Calculated properties

| crystal | space group | system | method | remark | result | expt. |
|---|---|---|---|---|---|---|
| perovskite BaSnO3 | - | -2.4% biaxial strain in the (110) plane | PBE | - | lowest Γ-point phonon frequency excluding acoustic modes (imaginary reported as negative) 116.0 1/cm | - |
| Hf1 O6 Pb1 Sr2 | #83 | - | PBEsol | - | harmonic average of the effective mass of holes over crystal directions 1.149 mₑ | - |
| BaFe2ZrO6 | P4/mmm | - | PBEsol | - | net spin moment 0.50 Bohr magnetons per atom | - |
| As1 Li1 O2 | #99 | on the lattice of LiSbO2 | PBE+D3(BJ) | - | mean nearest-neighbor separation 1.968 Å; As-site bond length averaged over the 4 nearest neighbours 2.018 Å | - |
| H4 O3 Sr1 | #26 | -1.6% biaxial strain in the (100) plane | optB88-vdW | - | CBM effective mass 0.48 mₑ | - |
| ordered Sc0.5Ga0.25Al0.25N | #44 | - | PET-MAD-S 1.6 (machine-learned potential) | - | polycrystalline transverse sound velocity 5.631 km s⁻¹; Debye temperature from elastic constants 853.4 K | - |
| Al6 As6 Ga1 Sb1 | #44 | - | GFN1-xTB (tight binding) | - | lowest Γ-point phonon frequency excluding acoustic modes (imaginary reported as negative) -33.82 1/cm | - |
| Cd1 Na2 O4 Pb1 | #119 | at 3 GPa | MACE-MPA-0 (machine-learned potential) | - | volume per atom 13.0 Å³ per atom | - |
| ordered MnPS1.5Se1.5 | #146 | - | vdW-DF-cx | - | computed band gap Eg 0.90 eV | - |
| ordered Mg0.25Cd0.375Zn0.375O | #156 | - | LDA | - | computed lowest direct bandgap 0.320 eV | - |
| Al1 Cu1 O2 | #160 | - | PW91 | - | formation energy per atom -1.67 eV atom⁻¹ | - |
| Ag1 Bi1 Cs2 F6 | #225 | - | MACE-MPA-0 (machine-learned potential) | - | volume per atom 22.1 Å³ per atom | - |
| MoSeS | P-3m1 | - | r2SCAN+D3(BJ) | - | CBM effective mass 0.59 mₑ | - |
| LiInPtSn | F-43m | - | PBEsol | without LO-TO splitting | maximum zone-center phonon frequency (no LO-TO splitting) 279 1/cm | - |
| Cr1 N3 Nb1 Zr1 | #107 | - | MACE-MPA-0 (machine-learned potential) | - | formation energy per atom -1.00 eV atom⁻¹ | - |
| Mg2MoN2Br | P-6m2 | - | revPBE | doubtful | density of states within about 0.2 eV of the Fermi energy 0.401 states/eV per atom | - |
| Al1 H4 Li1 | #215 | +1.5% biaxial strain in the (110) plane, other dimensions held | PBEsol | - | static εr 11.9 | - |
| Fe7 Ni1 | #229 | -3% uniaxial strain along [110] | EAM (force field) | - | volume per atom 11.6 Å³ per atom | - |
| cubic SrZrO3 | Pm-3m | - | HSE06 | - | computed lowest direct bandgap 5.186 eV | - |
| Ga2 Ge1 Te4 | #119 | - | SCAN | doubtful: it includes the strain energy of another functional's geometry | formation energy per atom -0.03 eV atom⁻¹ | - |
| NiAs-type PtPb | - | - | MACE-MPA-0 (machine-learned potential) | - | elastic tensor component C44 28.66 GPa; Voigt-Reuss-Hill Poisson ratio ν_VRH 0.352; longitudinal wave speed cL in a polycrystal 2.833 km s⁻¹; polycrystalline transverse sound velocity 1.354 km s⁻¹; Debye temperature from elastic constants 159.3 K | - |
| Ga5AlAs6 | P31m | - | PET-OMat-S (machine-learned potential) | - | volume per atom 23.8 Å³ per atom | - |
| antifluorite Rb2S | - | -3% biaxial strain in the (001) plane | LDA | - | computed band gap Eg 1.95 eV | - |
| ordered Sn0.25Si0.75O2 | #71 | - | SevenNet-l3i5 (machine-learned potential) | - | polycrystalline shear modulus in the Voigt-Reuss-Hill approximation 135.1 GPa; modulus of elasticity (Hill average) 339.0 GPa; maximum zone-centre vibrational frequency of the computational cell 903.0 1/cm; ΔE relative to the Cmmm configuration 8.313 meV per atom | - |
| ordered Mg0.5Zn0.5Sn2O5 | #38 | +2% biaxial strain in the (001) plane, other dimensions held | r2SCAN | doubtful | harmonic average of the effective mass of holes over crystal directions 1.658 mₑ | - |
| Ag1 Cr1 Te2 | #160 | +2% biaxial strain in the (0001) plane | SevenNet-l3i5 (machine-learned potential) | without LO-TO splitting | maximum zone-center phonon frequency (no LO-TO splitting) 189 1/cm | - |
| LiCrF3 | P213 | - | MACE-MPA-0 (machine-learned potential) | without LO-TO splitting | maximum zone-center phonon frequency (no LO-TO splitting) 409 1/cm | - |
| ordered TlCl0.5Br0.5 | #166 | - | PBEsol | doubtful | CBM effective mass 0.30 mₑ | - |
| VCoSi | F-43m | - | PBEsol | - | volume per atom 12.9 Å³ per atom | VCoSi (Pnma): volume 12.23 Å³/atom (293 K, diffraction) |
| Laves phase KBi2 | - | +1.2% biaxial strain in the (001) plane | PBE+D3(BJ) | - | computed band gap Eg 0.00 eV | unstrained KBi2 (Fd-3m): band gap 0 eV (a metal, no gap) |
| ordered In0.25Ga0.75Te | #156 | - | r2SCAN+D3(BJ) | - | formation energy per atom -0.41 eV atom⁻¹ | - |
| F1 Na2 Se2 Y1 | #65 | - | RPBE | - | computed lowest direct bandgap 1.758 eV | - |